Calculated properties

Formula	Symmetry	System	Functional	Remark	Result	experiment
Cu2AuSbSe4	I-42m	-	vdW-DF2	-	density of states within about 0.4 eV of the Fermi level 0.603 states/eV per atom	-
V2Ru	P-3m1	fixed Ta2Ru cell	r2SCAN meta-GGA	-	mean distance to the nearest neighbour 2.733 Å; mean distance from the V site to its 8 nearest neighbours 2.765 Å	-
C15 NbCr2	Fd-3m	under uniaxial strain of +1.6% in the [001] direction	HSE06 hybrid DFT	-	volume 13.5 Å³ per atom	unstrained NbCr2 (Fd-3m): volume = 14.13 Å³/atom (diffraction)
SrCaCd4Se6	C2	-	HSE06 hybrid DFT	doubtful: it includes the strain energy of another functional's geometry	energy of mixing from SrCa5Se6 and SrCd5Se6 in the C2/m structure 12.79 meV/atom	-
AlB2N3	Imm2	-	GGA-PBEsol	-	volume 7.2 Å³ per atom	-
HfTaNb2C2	P3m1	-	PET-OMAD-S (machine-learned potential)	without LO-TO splitting	top optical phonon 627 cm⁻¹	-
CoInSi	P21/m	under biaxial strain of +1% in the (010) plane	HSE06 hybrid DFT	without LO-TO splitting	top optical phonon 404 cm⁻¹	-
Mg2Zn3Al	R-3m	-	r2SCAN meta-GGA	-	lattice constant a 5.208 Å; lattice constant c 12.77 Å; density 4.513 g/cm³; mean distance to the nearest neighbour 2.754 Å	-
1T-HfSe2	-	external pressure of 1 GPa	optB88-vdW	-	volume 24.7 Å³ per atom	-
ZnAt2	P-3m1	-	PET-MAD-S 1.6+D3(BJ) (machine-learned potential)	-	bulk modulus 24 GPa	-
RbOsF6	R-3	-	SevenNet-0 (machine-learned potential)	-	lowest optical phonon at the zone centre (negative if imaginary) 58.29 cm⁻¹	-
wurtzite CdTe	P63mc	-1% uniaxial strain along [0001]	HSE06 hybrid DFT	-	lattice constant a 4.650 Å; lattice constant c 7.522 Å; density 5.659 g/cm³; mean distance to the nearest neighbour 2.837 Å; shortest distance from Te to its first shell of neighbours 2.837 Å; longest distance from Te to its first shell of neighbours 2.839 Å	unstrained CdTe (P63mc): a = 4.57, c = 7.47 Å; unstrained CdTe (wurtzite, P63mc): density = 5.9 g/cm³ (300 K)